CoIn (Pm-3m) was studied in PW91, where its electronic density of states near the Fermi level (within about 0.2 eV) equals 0.629 states/eV per atom, its mean magnitude of the group velocity on the Fermi surface equals 4.226 10⁵ m/s, its spin polarization near the Fermi level equals 28.31 % and its max. atomic spin moment m_s equals 0.473 μB.

Within MACE-MPA-0 (machine-learned potential), NbGeC2 (P3m1) is found to have a lowest optical-branch frequency at the BZ center (negative for an imaginary mode) of 25.78 1/cm.

Sr2CaO3 (P-3m1) (+2.4% biaxial strain in the (0001) plane) was studied in DFT-PBE (remark: without LO-TO splitting), where its ω_max(Γ) equals 433 1/cm.

Within DFT-r2SCAN, TiZrBa2O6 (Fm-3m) (-1.5% axial strain in the [111] direction) is found to have a mean atomic volume of 13.7 Å³ per atom.

MoMgO4 (I41/amd) (at the lattice parameters of MgCrO4) was studied in DFT (LDA), where its calculated direct band gap equals 3.465 eV. Experimentally, unstrained MoMgO4 (C2/m) has a band gap of 4.97 eV (single crystal, optical absorption edge).

Within PBE+D3(BJ), AlB2N2P (Cm) is found to have a minimum distance from Al to its nearest neighbors of 1.792 Å.

ZrAlCN (P4/mmm) ((001) plane strained biaxially by -1.5%) was studied in DFT-PBEsol, where its lowest optical-branch frequency at the BZ center (negative for an imaginary mode) equals -63.61 1/cm.

SnSi7C8 (R3m) was studied in PET-OMAD-S+D3(BJ) (machine-learned potential), where its lowest optical-branch frequency at the BZ center (negative for an imaginary mode) equals 72.92 1/cm.

Within PET-OMat-S (machine-learned potential), AuLi (R-3m) is found to have a mean atomic volume of 16.1 Å³ per atom.

Within DFT-HSE06, MoWS3Te (P3m1) ((0001) plane strained biaxially by -3%) is found to have a calculated E_gap of 1.01 eV.

HfSe2 (I-42d) was studied in DFT (LDA), where its calculated direct band gap equals 2.153 eV. In experiments on HfSe2 (1T, P-3m1), the smallest direct gap is 2.02 eV (reflectivity).

YLuSi2O7 (C2/m) was studied in DFT-PBEsol, where its calculated direct band gap equals 4.700 eV.

Mo3NbSe4Te4 (P3m1) was studied in DFT (LDA), where its calculated E_gap equals 0.00 eV.

hexagonal WC was studied in DFT-PBE (remark: without LO-TO splitting), where its ω_max(Γ) equals 603 1/cm.

Within DFT-r2SCAN, LaLuIn2O6 (R32) is found to have a lowest optical-branch frequency at the BZ center (negative for an imaginary mode) of -162.4 1/cm.

Al4Se3S (P3m1) was studied in PBE+D3(BJ) (remark: without LO-TO splitting), where its ω_max(Γ) equals 471 1/cm.